When C15 GdNi2 is calculated with HSE03, the largest local spin magnetic moment μ_spin is 7.386 μ_B.
When the YCoRuGe2 (100) surface (I-4m2) (4.0 Å film) is calculated with rMGGAC (remark: doubtful), the largest local spin magnetic moment μ_spin is 1.638 μ_B.
When the CmCl3 (0001) surface (P6_3/m) (10.3 Å film) is calculated with DFT-PBEsol, the largest local spin magnetic moment μ_spin is 6.715 μ_B.
We ran revPBE0 on Ba2YOsO6 (Fm-3m) (remark: not the ground state; doubtful: differences from other cells or methods may come from unequal k-meshes, smearings or other settings) and found that its largest local spin magnetic moment μ_spin is 1.698 μ_B. Experiment gives Ba2YOsO6 (Fm-3m) an ordered moment of 1.65 μB (for Os, at 3.5 K, by neutron diffraction, on a powder).
We ran BLYP on Mn2CoAl (F-43m) (remark: doubtful: the moment doesn't fit the electron count, so bands are partly filled on this k-mesh) and found that its largest local spin magnetic moment μ_spin is 3.009 μ_B.
When the Sr2GdO4 (100) surface (Pbam) (15.3 Å film) is calculated with DFT-HSE06, the largest local spin magnetic moment μ_spin is 6.832 μ_B.
When CaFe3O4 (Pm-3m) is calculated with HSEsol, the largest local spin magnetic moment μ_spin is 3.695 μ_B.
When the (11-20) surface of BaOsF6 (R-3) (11.2 Å film) is calculated with DFT-r2SCAN, the largest local spin magnetic moment μ_spin is 1.190 μ_B.
We ran r2SCAN+rVV10 on Na2PbMnBr6 (R3) and found that its largest local spin magnetic moment μ_spin is 4.598 μ_B.
We ran DFT (LDA) on Na2MnBr2Cl2 (Pmm2) and found that its largest local spin magnetic moment μ_spin is 4.302 μ_B.
When a neutral V-on-Ag antisite in AgVF6 (P42/mcm) (32-atom cell) is calculated with DFT-r2SCAN (remark: doubtful: differences from other cells or methods may come from unequal k-meshes, smearings or other settings), the largest local spin magnetic moment μ_spin is 1.565 μ_B.
We ran DFT-HSE06 on the (11-20) surface of RuCo2Ni (P-6m2) (5.1 Å film) and found that its largest local spin magnetic moment μ_spin is 2.174 μ_B.
We ran HSE03 on VSiO3 (C2/c) (remark: not the ground state) and found that its largest local spin magnetic moment μ_spin is 2.445 μ_B.
When trirutile-type NiTa2O6 is calculated with DFT (LDA), the largest local spin magnetic moment μ_spin is 1.504 μ_B. Experimentally, NiTa2O6 (P42/mnm) has an ordered moment of 1.6 μB (for Ni, 1.5 K, neutron powder diffraction).
We ran DFT-r2SCAN on the SmOF (001) surface (Pnma) (3.4 Å film) and found that its largest local spin magnetic moment μ_spin is 4.897 μ_B.
We ran r2SCAN+rVV10 on the Rb3CrH6 (110) surface (Fm-3m) (12.3 Å film) and found that its largest local spin magnetic moment μ_spin is 2.359 μ_B.
We ran DFT-r2SCAN on the Co4PtNi4 (110) surface (I4/mmm) (10.6 Å film) and found that its largest local spin magnetic moment μ_spin is 2.162 μ_B.
When Cl substituting for O in K3WO3F3 (R3) (1 in 9) is calculated with DFT-r2SCAN (remark: doubtful: the result may have an error that comes from the set-up or the analysis), the largest local spin magnetic moment μ_spin is 0.424 μ_B.
We ran DFT-HSE06 on the (010) surface of Na2CrF4 (P21/c) (9.4 Å film) and found that its largest local spin magnetic moment μ_spin is 3.302 μ_B.
When MgCoF5 (C2/c) is calculated with DFT-r2SCAN (remark: not the ground state), the largest local spin magnetic moment μ_spin is 3.186 μ_B.
When a P(O) center (3-fold site) in YSeO3F (P2_1/c) (1 in 12) is calculated with DFT-HSE06 (remark: doubtful: the result may have an error that comes from the set-up or the analysis), the largest local spin magnetic moment μ_spin is 0.418 μ_B.
When the (010) surface of ZnVO3 (Cmcm) (20.3 Å film) is calculated with r2SCAN+rVV10, the largest local spin magnetic moment μ_spin is 0.787 μ_B.
We ran vdW-DF2 on Ba2LaRuO6 (R-3) (remark: not the ground state) and found that its largest local spin magnetic moment μ_spin is 1.991 μ_B. Measurements on Ba2LaRuO6 (P-1) find an ordered moment of 1.96 μB (powder, for Ru, neutron diffraction).
When a Cl(i) (q = 0) center in K2NaMnCl6 (I4/m) (30-atom cell) is calculated with DFT-PBEsol, the largest local spin magnetic moment μ_spin is 3.515 μ_B.
We ran DFT-r2SCAN on Sr2PrSbO6 (P2_1/c) and found that its largest local spin magnetic moment μ_spin is 1.832 μ_B.
We ran MGGAC on MoMnF5 (C2/c) and found that its largest local spin magnetic moment μ_spin is 4.626 μ_B.
We ran r2SCAN+D3(BJ) on a Cu(i) (q = 0) center in SrSiV2O8 (P-3) (36-atom cell) (remark: doubtful: the result may have an error that comes from the set-up or the analysis) and found that its largest local spin magnetic moment μ_spin is 0.239 μ_B.
We ran HISS on GdCuOSe (P4/nmm) and found that its largest local spin magnetic moment μ_spin is 6.924 μ_B.
When the AmOCl (101) surface (P4/nmm) (13.6 Å film) is calculated with DFT-r2SCAN, the largest local spin magnetic moment μ_spin is 5.466 μ_B.
We ran PBEsol+SOC on ilmenite-type NiTiO3 (remark: not the ground state) and found that its largest local spin magnetic moment μ_spin is 1.512 μ_B and its largest orbital moment magnitude on any atom is 0.148 μ_B. Experiment gives it an ordered moment of 2.25 μB (powder, for Ni, neutron diffraction).
When the EuZn2Sn2 (100) surface (P4/nmm) (4.5 Å film) is calculated with DFT-r2SCAN, the largest local spin magnetic moment μ_spin is 6.919 μ_B.
We ran HSE06+D3(BJ) on ordered Hf0.5Ti0.5VSe4 (C2/m) and found that its largest local spin magnetic moment μ_spin is 1.627 μ_B.